First-principles data

cobalt iron oxide (Co2FeO6) (C2/m, no. 12)
functional: r2SCAN
formation energy per atom: -1.18 eV atom⁻¹

osarsite (OsAsS) (P21/c)
functional: PBEsol
formation energy per atom: -0.42 eV atom⁻¹

potassium nickel fluoride (K2NiF6) (Fm-3m, no. 225)
functional: HSE06
formation energy per atom: -2.35 eV atom⁻¹
observed: formation enthalpy -1963 kJ/mol (at 298 K, by solution calorimetry)

vanadium ruthenium arsenide (VRuAs) (P-62m, no. 189)
functional: r2SCAN
formation energy per atom: -0.43 eV atom⁻¹

lithium hydride (Li4H) (Pm-3m, no. 221)
functional: r2SCAN
formation energy per atom: -0.07 eV atom⁻¹

Ag2HgI2Br2 (C2)
functional: r2SCAN
formation energy per atom: -0.41 eV atom⁻¹

SrSn3 intermetallic (Pm-3m, no. 221)
functional: r2SCAN
formation energy per atom: -0.37 eV atom⁻¹

Ti3ZnAl intermetallic (I4mm, no. 107)
functional: r2SCAN
formation energy per atom: -0.29 eV atom⁻¹

hafnium gold carbide (Hf2AuC) (P63/mmc, no. 194)
functional: r2SCAN
formation energy per atom: -0.78 eV atom⁻¹

potassium tin hydride (K2SnH6) (Fm-3m, no. 225)
functional: r²SCAN+rVV10
formation energy per atom: -0.07 eV atom⁻¹

Heusler SmAg2In
functional: r2SCAN
formation energy per atom: -0.42 eV atom⁻¹

lithium lanthanum iodide (LiLaI4) (I41/a, no. 88)
functional: r²SCAN+rVV10
formation energy per atom: -1.60 eV atom⁻¹

corundum-type Ti2O3 (R-3c)
functional: PBEsol
formation energy per atom: -3.00 eV atom⁻¹
observed: formation enthalpy -1520.9 kJ/mol (β, 298 K)

Pd3Sb4S4 (R3, no. 146)
functional: r²SCAN+rVV10
formation energy per atom: -0.36 eV atom⁻¹

barium hafnium oxide (Ba2HfO4) (I4/mmm, no. 139)
functional: HSE06
formation energy per atom: -3.23 eV atom⁻¹

potassium scandium selenide (KScSe2) (R-3m, no. 166)
functional: r²SCAN+rVV10
formation energy per atom: -1.89 eV atom⁻¹